DFT results

Q: What does GGA-PBEsol give for a sheet of BiI3?
A: The electron effective mass is 0.51 electron masses.

Q: What does GGA-PBEsol give for ordered Hf₀.₅Ti₀.₅N (#59) (biaxial ε∥ = +3%, (001) plane)?
A: The longest distance from Ti to its first shell of neighbours is 2.251 Å and the strain normal to the (001) plane is -1.846 %.

Task: estimate the LDA result for an isolated sheet of GeBi₂STe₃ (+3% in-plane uniaxial strain perpendicular to the shortest lattice vector) (remark: doubtful).
Answer: electron affinity 5.4 eV

Q: What does GGA-PBEsol give for ZrTa5C6 (P2/m) (-1% biaxial strain in the (001) plane)?
A: The volume is 11 Å³ per atom.

Task: estimate the TPSS result for B₅As₂Sb₃ (#160).
Answer: electron effective mass 0.31 electron masses

Task: estimate the rev-vdW-DF2 result for Si₄C₃Ge (#25) (at 6 GPa).
Answer: volume 13 Å³ per atom

Task: estimate the PET-OMat-S (machine-learned potential) result for IrAgCu2 (P2/m).
Answer: shear modulus (Hill average) 52.99 GPa, Young's modulus (Hill average) 143.7 GPa, Poisson's ratio (Hill average) 0.356, longitudinal speed of sound in a polycrystal 4.335 km/s, transverse speed of sound in a polycrystal 2.052 km/s and elastic Debye temperature 284.6 K

Task: estimate the GGA-PBEsol result for HfVCN (#123).
Answer: bulk modulus 280 GPa

Task: estimate the r²SCAN result for ZrAl₄C₄ (#164) (uniaxially strained by -1% along [1-100]).
Answer: lattice constant a 3.318 Å, lattice constant c 22.02 Å, density 3.885 g/cm³, mean distance to the nearest neighbour 2.034 Å, shortest distance from Al to its first shell of neighbours 1.916 Å and longest distance from Al to its first shell of neighbours 2.184 Å
When unstrained ZrAl4C4 (P-3m1) is measured, a = 3.325, c = 21.972 Å (X-ray powder diffraction).

Q: What does SCAN give for TeCrO₆ (#38) (remark: doubtful)?
A: The density of states within about 0.2 eV of the Fermi level is 0.114 states/eV per atom.

Q: What does GGA-PBE give for FeCo (#166)?
A: The density of states within about 0.2 eV of the Fermi level is 1.086 states/eV per atom, the mean Fermi velocity is 2.870 10⁵ m/s, the spin polarisation near the Fermi level is -64.30 % and the largest spin moment on one atom is 2.488 μB.
As measured, Fe0.5Co0.5 (B2, Pm-3m) has an ordered moment of 3 μB (for Fe, ordered alloy, approximate value, polarised neutron diffraction).

Task: estimate the rVV10 result for ordered SnSiTe₂.₂₅S₀.₇₅ (#1) (at the lattice parameters of Sn₄Ge₄Te₉S₃).
Answer: mean distance to the nearest neighbour 2.497 Å

Q: What does GGA-PBEsol give for SnSi4C5 (Cm) (+1% uniaxial strain along [010])?
A: The volume is 11 Å³ per atom.

Q: What does GGA-PBE give for RuLaSr₂O₆ (#148) (biaxial ε∥ = +1.5%, (11-20) plane)?
A: The magnetic moment is 0.3 μB per atom.

Task: estimate the PET-OMat-S (machine-learned potential) result for VW2N3 (R32) (-1.2% biaxial strain in the (0001) plane).
Answer: energy relative to the unstrained cell 6.403 meV/atom and mean in-plane stress, positive in tension -8.838 GPa

Q: What does rev-vdW-DF2 give for TiTa₂Mo₂Se₁₀ (#156)?
A: The volume is 21 Å³ per atom.